First-principles data

| Crystal | Symmetry | Theory | Atomic volume [Å^3/atom] | experimental value |
|---|---|---|---|---|
| Ir2In3 | P-3m1 | DFT (r2SCAN) | 19.4 | - |
| Ca4ZnSe5 | R3m, no. 160 | HSEsol | 31.9 | - |
| Ti4SnC3 | P63/mmc, no. 194 | DFT (r2SCAN) | 12.5 | - |
| Cu3CdO4 | Pm-3n | r²SCAN+U | 10.7 | - |
| Ni4Be3Si | R-3m, no. 166 | DFT (r2SCAN) | 9.3 | - |
| Cu6SnWS8 | F-43m, no. 216 | DFT (r2SCAN) | 19.7 | - |
| LaP2 | Cc, no. 9 | DFT (r2SCAN) | 23.3 | volume 22.77 Å³/atom (diffraction) |
| Y4BSe3 | Cmmm, no. 65 | DFT (r2SCAN) | 23.1 | - |
| CsSn6Te8 | C2/m, no. 12 | r²SCAN+rVV10 | 36.0 | - |
| Ca3Zn | Cmcm | DFT-PBEsol | 32.8 | - |
| CaLaCrVO6 | Pc | DFT (r2SCAN) | 11.3 | - |
| YNi5Zn7 | Imm2 | DFT (r2SCAN) | 13.4 | - |
| Sr2PdHg | P21/m, no. 11 | r²SCAN+rVV10 | 29.8 | - |
| LiNiVO4 | Imma, no. 74 | r²SCAN+U | 9.8 | - |
| Ca3CdO4 | Pmmn, no. 59 | hybrid DFT (HSE06) | 16.1 | - |
| TiVPbC | P-3m1 | DFT (r2SCAN) | 15.0 | - |
| Pd(HF2)F4 | C2/c, no. 15 | DFT (r2SCAN) | 11.9 | - |
| CaGa6Te10 | C2, no. 5 | r²SCAN+rVV10 | 31.9 | - |
| In5SnSb3Te | P1, no. 1 | hybrid DFT (HSE06) | 35.6 | - |
| Sr3Ag6Cd5 | Immm, no. 71 | DFT (r2SCAN) | 24.1 | - |
| Sc4PtGa3 | Im-3m, no. 229 | DFT (r2SCAN) | 18.4 | - |
| Sc2Ti2O7 | C2/m | r²SCAN+U+rVV10 | 13.0 | - |
| Mg2HfO4 | C2/m | DFT (r2SCAN) | 12.8 | - |
| CrTi3Te6 | R-3, no. 148 | DFT (r2SCAN) | 26.2 | - |
| GaSiO3 | P-31m | r²SCAN+rVV10 | 11.4 | - |
| Sr3LuIrO6 | R-3c | DFT (r2SCAN) | 14.1 | - |
| Fe4GeAs3 | R3, no. 146 | DFT (r2SCAN) | 14.6 | - |
| Hf3Zr5N8 | R-3m, no. 166 | DFT (r2SCAN) | 11.9 | - |
| MnPt5P | P4/mmm, no. 123 | DFT (r2SCAN) | 15.1 | - |
| 1T-ZrSe2 | P-3m1, no. 164 | r²SCAN+D4 | 26.1 | - |
| La2GaN3 | C2/c | r²SCAN+rVV10 | 15.4 | - |
| 1T-GeS2 | P-3m1, no. 164 | r²SCAN+rVV10 | 19.8 | GeS2 (I-42d): volume 22.88 Å³/atom (diffraction) |